Simulation summary

compound	space group	case	measured	functional	remark	result
Ge5C	P-62m	+2% biaxial strain in the (0001) plane, other dimensions held	-	GGA-PBE	-	electronic density of states near the Fermi level (within about 0.4 eV) 0.101 states/eV per atom; E_strain 9.383 meV atom⁻¹; mean in-plane stress (negative in compression) 3.856 GPa
cubic ordered Ba0.5Sr0.5HfO3	Fm-3m	fixed BaSrTi2O6 cell	-	GGA-PBEsol	-	directional harmonic mean hole mass ⟨1/mh*⟩⁻¹ 0.549 m_e
hexagonal Sc1 Se2 Te2 V1	P-6m2	-	-	PBE+D3(BJ)	-	unit-cell parameter a 3.426 Å; unit-cell parameter c 13.62 Å; calculated density 6.107 g/cm^3; nearest-neighbor distance averaged over all atoms 2.708 Å; smallest first-neighbour distance of scandium 2.899 Å; maximum first-shell Sc–neighbour separation r_max 2.899 Å
Nb2 S8 Ta1 V1	-	isolated sheet, ε_biax = -2.4% in plane	-	WC	doubtful	spin polarization ratio near the Fermi energy 20.18 %
orthorhombic Mg1 O3 Zn2	Cmc21	Cmc21 atomic arrangement with 33% mixed pairs	Mg1 O3 Zn2 (alloy, P63mc): band gap 3.99 eV (film, optical transmission)	RPBE	-	calculated E_gap 1.5 eV
ordered WSe1.5S0.5	-	isolated sheet, uniaxial strain εxx = +1%, x ∥ shortest lattice vector	-	GGA-PBE	-	unit-cell parameter a 6.635 Å; lattice parameter b 11.36 Å; nearest-neighbor distance averaged over all atoms 2.482 Å; thickness between the outermost atoms 3.441 Å; smallest first-neighbour distance of tungsten 2.412 Å; maximum first-shell W–neighbour separation r_max 2.561 Å
orthorhombic ordered Hf0.5Zr0.25Ti0.25O2	Pmm2	-	-	GGA-PBE	-	volume 20 Å³/atom
hexagonal ordered Hf0.5Ti0.5C	P-6m2	-	-	MACE-MPA-0 (machine-learned potential)	doubtful: it relaxed to a cell whose proportions differ from the given one's by over 8%	G_VRH 135.3 GPa; Hill Young's modulus EH 339.4 GPa; Poisson's ratio (Hill) 0.254; longitudinal wave speed cL in a polycrystal 6.741 km/s; S-wave velocity of the polycrystalline material 3.871 km/s; ΘD (elastic) 567.0 K
NaLiTaNbO6	R3	+1.5% biaxial strain in the (11-20) plane	-	HSE06@PBE	-	calculated Eg^dir 4.998 eV
cubic C2 In1 Sc6 Sn1	Fm-3m	under uniaxial strain of +2% in the [110] direction, other dimensions fixed	-	GGA-PBE	-	electronic density of states near the Fermi level (within about 0.2 eV) 0.365 states/eV per atom; E_strain 4.449 meV atom⁻¹; σ (uniaxial, tension positive) 3.927 GPa
cubic CaVO3	Pm-3m	at 6 GPa	-	GGA-PBE	doubtful	largest on-site spin moment 0.301 μB
rhombohedral Co3 Ni1 Si4	R3	fixed Co3PtSi4 cell	-	GGA-PBE	-	electronic density of states near the Fermi level (within about 0.2 eV) 0.422 states/eV per atom
tetragonal lithium aluminate	I41/amd	-	-	GGA-PBEsol	without LO-TO splitting	highest-frequency Γ mode without LO–TO splitting 633 cm-1
GeSi3	P-4m2	-	-	GGA-PBEsol	-	wavenumber of the lowest-lying optical phonon at the Brillouin zone centre (negative if imaginary) 114.2 cm-1
rhombohedral sodium metaphosphate	R-3c	(0001) biaxial strain, ε = -3%	-	RPBE	-	calculated E_gap 3.8 eV
β-Si3N4	P63/m	+3% shear strain between [11-20] and [1-100]	-	PET-OMAD-S (machine-learned potential)	-	E_strain 3.094 meV atom⁻¹; σ_shear 3.147 GPa